Calculated properties

HSE06 predicts that SrRuFeO6 (space group P-31m) (remark: not the ground state) has a computed band gap E_g of 0.00 eV.
PBEsol+DMFT predicts that CoFe7B4 (space group Amm2) has a largest lasting magnetic moment of any d shell in the paramagnetic regime of 1.153 Bohr magnetons, a largest instantaneous d-shell magnetic moment of 2.027 Bohr magnetons and a ratio of the quasiparticle effective mass to the band mass of 2.130.
HSE06 gives ordered Hf2Fe2CuRhAl0.5In1.5 (space group Fmm2) (remark: not the ground state) a computed band gap E_g of 0.00 eV.
HSE06 gives ordered Cd0.8Zn0.2Se0.6S0.2Te0.2 (space group C2) (C2 atomic arrangement with 50% mixed pairs) a ρ_calc of 5.377 g/cm^3, a mean nearest-neighbor separation of 2.581 Å, a lattice parameter a of 6.074 Å, a b lattice parameter of 30.51 Å, a unit-cell parameter c of 6.075 Å and a β angle of the conventional unit cell of 90.13 °.
EAM (force field) gives CoPd5Pt2 (space group I4/mmm) a G_H of 65.09 GPa, an E_VRH of 178.8 GPa, an elastic constant C11 of 291.4 GPa, an elastic constant C12 of 213.3 GPa, an elastic constant C13 of 207.8 GPa and an elastic constant C33 of 285.2 GPa.
HSE06 predicts that Cs3FH2 (space group Immm) has a formation enthalpy of -1.02 eV/atom.
v2-sregTM predicts that CrO6Sn2 (space group P42/mnm) has a largest on-site spin moment of 1.944 Bohr magnetons and a median optical transition energy of 4.796 eV.
r2SCAN predicts that In2Ir (space group Fddd) has a longest In bond length in the first coordination shell of 3.147 Å.
MACE-MPA-0 (machine-learned potential) predicts that Au2CdGeSe3Te (space group Cm) (remark: without LO-TO splitting) has a highest-frequency Γ mode without LO–TO splitting of 216 cm-1.
BLYP gives Pt2Si3 (space group P-3m1) a formation enthalpy of -0.21 eV/atom.
PBE0 predicts that rocksalt BeO has a volume per atom of 5.9 Å³/atom. In experiments on BeO (P63mc), the volume is 6.90 Å³/atom (diffraction).
r2SCAN gives Np (space group P4/nmm) (+2.4% isotropic strain within the (001) plane) an out-of-plane strain normal to (001) of -2.267 %.
r2SCAN gives CaCoCuSi2 (space group I-4m2) (remark: doubtful: a missing or small moment may come from starting with too little spin, or none) a K_0 of 112 GPa.
B3LYP gives CH6F6N3As (space group R-3m) (pressure: 6 GPa) a computed minimum direct band gap of 5.068 eV.
PBEsol gives α-quartz O2Si a formation enthalpy of -2.77 eV/atom. Experimentally, O2Si (P3221) has a formation enthalpy of -910.9 kJ/mol (low quartz (α-quartz), 298 K).
HSE06 gives C4MoNb3 (space group R-3m) a formation enthalpy of -0.47 eV/atom.
PBEsol gives ZrNi2Ge3 (space group I4/mmm) a near-Fermi-level density of states (DOS, window half-width ≈ 0.4 eV) of 0.410 states/eV per atom.
r2SCAN+SOC gives CoCu2Al3 (space group P4/mmm) a net magnetic moment μ of 0.12 Bohr magnetons per atom.
MACE-MPA-0 (machine-learned potential) gives AlLaO6Pt (space group P312) a G_H of 46.41 GPa, an E_VRH of 124.4 GPa, an elastic constant C11 of 212.7 GPa, an elastic constant C12 of 117.5 GPa, an elastic constant C13 of 90.13 GPa and an elastic constant C33 of 167.7 GPa.
LDA predicts that AsMgPSi (space group C2) (C2 configuration) (remark: doubtful: it includes the strain energy of another functional's geometry) has a formation enthalpy of -0.36 eV/atom.
MN12-SX gives Li2ScTe4Y (space group Imma) a computed band gap E_g of 1.67 eV.
HSE06 gives CrPS3 (space group C2/m) a net magnetic moment μ of 0.65 Bohr magnetons per atom.
OFR2 gives ordered Zr1.5Ti1.5CN2 (space group Pmm2) (+1.2% axial strain in the [010] direction) a near-Fermi-level density of states (DOS, window half-width ≈ 0.4 eV) of 0.347 states/eV per atom.
PBEsol predicts that CuFSSr (space group P4/nmm) (-3.6% strain along [001], no Poisson relaxation) has an effective mass of electrons of 0.33 mₑ.